First-principles data

[TPSS] CoMo4Rh (F-43m), in the Cr4CoRh lattice: calculated E_gap = 0.00 eV
[r²SCAN+D3(BJ)] InLaS2 (R-3m): calculated E_gap = 0.00 eV
[optB88-vdW] Ga2MgSSe3 (P1), +2% uniaxial deformation along [001]: calculated E_gap = 1.94 eV
[DD-PBE0] Sc2O3 (C2/m): calculated E_gap = 5.87 eV; vs experiment: Sc2O3 (cubic, Ia-3): band gap 6.0 eV
[QSGW] GeSiO4 (Cmmm): calculated E_gap = 7.23 eV
[rev-vdW-DF2] molybdic anhydride (Cmcm), +0.8% isotropic strain within the (100) plane (remark: doubtful: the gap is so narrow that the bands may be crossed or inverted): calculated E_gap = 0.05 eV; vs experiment: unstrained MoO3 (Pnma): optical gap 3.05 eV
[DFT-HSE06] AgCrI6Rb2 (P-3m1), (0001)-layered antiferromagnetic order: calculated E_gap = 1.59 eV
[DFT-HSE06] BaAgAsO4 (P-42c), on the lattice of BaAgPO4: calculated E_gap = 3.60 eV
[DFT-PBEsol] AlAs3Ga5N3 (P3m1), -1.2% isotropic strain within the (0001) plane: calculated E_gap = 0.00 eV
[DFT-HSE06] Si3C4 (C2/m), +1.5% shear strain between [100] and [010]: calculated E_gap = 1.47 eV
[rVV10+SOC] yttrium disilicide (C2/c), in the NpSi2 lattice: calculated E_gap = 0.00 eV; vs experiment: unstrained YSi2 (phase not stated): band gap 0 eV (metallic, no gap)
[DFT-PBEsol] CoYZn4 (F-43m): calculated E_gap = 0.30 eV
[HSE06+D3] C3Te8 (P-1), at 1 GPa: calculated E_gap = 0.72 eV
[PBE0] copper(II) metasilicate (Pmma), -1.6% isotropic strain within the (001) plane (remark: not the ground state): calculated E_gap = 4.49 eV; vs experiment: unstrained CuSiO3 (dehydrated dioptase, R-3): band gap 3.52 eV (powder, 300 K, UV-VIS reflectance)
[DFT-PBEsol] AsIrLa (I41md), -4.5% uniaxial deformation along [100]: calculated E_gap = 0.00 eV; vs experiment: unstrained AsIrLa (I41md): band gap 0 eV (a metal, no gap)
[DFT-HSE06] LaCuSb2O7Cl (P4/mmm): calculated E_gap = 0.00 eV